DFT results

We ran LDA on indium gallium aluminum arsenide (InGaAlAs₃) [Cm] and found that its conduction-band effective mass is 0.03 m₀.
We ran LDA on HgZnSeTe [P3m1] and found that its enthalpy of formation is -0.3 eV atom⁻¹.
When Gd2CuO4 [I4/mmm] is calculated with PBEsol, the lattice parameter along the a axis is 3.858 angstrom, the length of lattice vector c is 11.78 angstrom, the calculated density is 8.371 g/cc and the average nearest-neighbor distance is 2.118 angstrom. In the lab, it shows a = 3.89, c = 11.85 Å (tetragonal).
When hafnium zirconium selenide (Hf₄ZrSe₁₀) [P3̄m1] ((0001) plane strained biaxially by -2.4%, remaining dimensions unchanged) is calculated with r²SCAN+D3(BJ), the energy difference ΔE with respect to the unstrained lattice is 14.77 meV per atom and the average in-plane normal stress (+ tensile, − compressive) is -4.023 GPa.
When tetragonal CrB (ε_[100] = -0.5%, uniaxial) is calculated with PBEsol, the mean atomic volume is 8 Å³ per atom. Experiment gives unstrained CrB (Cmcm) a volume of 8.50 Å³/atom (diffraction).
We ran HSE06@PBE on Li₂GeMoO₆ [R3̄] and found that its computed minimum vertical band gap is 4.393 eV.
When rubidium selenide (Rb₂Se₃) [Cmc2₁] (-2.25% strain along the [010] axis, no transverse cell relaxation) is calculated with HSE06@PBE, the computed bandgap is 1.3 eV.
We ran GLLB-SC on Cs₂TeBr₆ [Fm3̄m] (lattice fixed to that of Cs₂TeI₆) and found that its computed minimum vertical band gap is 3.893 eV.
We ran HSE06@PBE on In4GaP4As [Cm] (-1% biaxial strain in the (001) plane) (remark: doubtful: the k-mesh, or the interpolation on it, may be too coarse) and found that its computed bandgap is 1.2 eV.
We ran PBE on zinc tin oxide (ZnSnO₃) [R3c] (+2% biaxial strain parallel to (0001)) and found that its lattice parameter along the a axis is 5.457 angstrom, its length of lattice vector c is 13.97 angstrom, its calculated density is 6.417 g/cc, its average nearest-neighbor distance is 2.054 angstrom, its minimum first-shell coordination distance d_min of Sn is 2.093 angstrom and its distance from tin to the furthest atom in its first coordination sphere is 2.148 angstrom. Measurements on unstrained ZnSnO3 (R3c) find a = 5.262, c = 14.003 Å (powder).
When MnFeCo intermetallic [I4mm] (ε_[100] = +1%, uniaxial) is calculated with MEAM (force field), the energy difference ΔE with respect to the unstrained lattice is 0.139 meV per atom and the axial stress under uniaxial loading (tensile positive) is 0.377 GPa.
When cubic perovskite CsCdCl₃ is calculated with PBEsol, the calculated density is 4.161 g/cc, the average nearest-neighbor distance is 2.814 angstrom, the lattice parameter along the a axis is 5.197 angstrom and the mean distance between the cadmium site and the 6 closest atoms is 2.598 angstrom. Experiment gives it a = 5.2 Å (diffraction). Experiment gives CsCdCl3 (P63/mmc) a density of 3.96 g/cm³ (single crystal, measured density).